Calculated properties

GGA-PBEsol run on AgCu₃Hg₂Sn₂Te₈ (space group C2) finished: formation energy = -0.1 eV atom⁻¹
HSE run on ClHg₈I₃N₄ (space group P3̄m1) finished: formation energy = 0.2 eV atom⁻¹
r²SCAN+SOC run on AlY₂Zn (space group P4/mmm) (remark: doubtful: it includes the strain energy of another functional's geometry) finished: formation energy = -0.4 eV atom⁻¹
HSE run on HgN₂ (space group C2/m) (remark: doubtful: it includes the strain energy of another functional's geometry) finished: formation energy = 0.1 eV atom⁻¹
SevenNet-l3i5 (machine-learned potential) run on Co₃Ga₂Ge₂ (space group Immm) finished: formation energy = -0.3 eV atom⁻¹
MACE-MPA-0 (machine-learned potential) run on SiTi₃ (space group Pm3̄n) finished: formation energy = -0.5 eV atom⁻¹
HSE run on Nb₃Ta₂Te₄ (space group Cm) finished: formation energy = -0.4 eV atom⁻¹
GGA-PBEsol run on CdMgS₃SeZn₂ (space group Cm) finished: formation energy = -0.8 eV atom⁻¹
GGA-PBEsol run on NiPdSb (space group F4̄3m) finished: formation energy = -0.2 eV atom⁻¹
TM run on MoRh₆Ti₈W (space group I4/mmm) (remark: doubtful: it includes the strain energy of another functional's geometry) finished: formation energy = -0.6 eV atom⁻¹
HSE run on Ti2MnS6 (space group C2/m) (remark: doubtful: it includes the strain energy of another functional's geometry) finished: formation energy = -1.1 eV atom⁻¹
r²SCAN+D3(BJ) run on ordered Si₀.₇₅Ge₀.₂₅S (space group C2) finished: formation energy = -0.5 eV atom⁻¹
MACE-MPA-0 (machine-learned potential) run on Ba3PbO5 (space group P-43m) finished: formation energy = -2.2 eV atom⁻¹
HSE run on ordered CdAs₁.₂₅P₀.₇₅ (space group P1) finished: formation energy = -0.1 eV atom⁻¹
DFT-LDA run on SSeTe₂Zn₄ (space group I4̄2m) finished: formation energy = -0.4 eV atom⁻¹
r²SCAN run on Ga₂O₇Si₂ (space group C2/m) finished: formation energy = -2.5 eV atom⁻¹
HSE06+D3(BJ) run on SiTeV (space group P4/nmm) (remark: doubtful: it includes the strain energy of another functional's geometry) finished: formation energy = -0.4 eV atom⁻¹
DFT-LDA run on Ga₂Ru (space group Fddd) (remark: doubtful: it includes the strain energy of another functional's geometry) finished: formation energy = -0.4 eV atom⁻¹; vs measured: formation enthalpy -123 kJ/mol (powder, high-temperature direct synthesis calorimetry)
r²SCAN run on AgCs₄Cu₃O₄ (space group Fmm2) finished: formation energy = -1.0 eV atom⁻¹
rev-vdW-DF2 run on P2Se3 (space group C2/m) finished: formation energy = 0.0 eV atom⁻¹
GGA-PBEsol run on Ta2Mo4C5 (space group P1) finished: formation energy = -0.3 eV atom⁻¹
HSE run on BaMgO₈S₂ (space group R3̄) finished: formation energy = -2.3 eV atom⁻¹
GGA-PBEsol run on AlGaIn₄P₃Sb₃ (space group Pmm2) finished: formation energy = -0.2 eV atom⁻¹
HSE run on cadmium diarsenide (CdAs₂) (space group Pna2₁) finished: formation energy = -0.2 eV atom⁻¹; vs measured: CdAs2 (I4122): formation enthalpy -23.4 kJ/mol (by electromotive force measurements)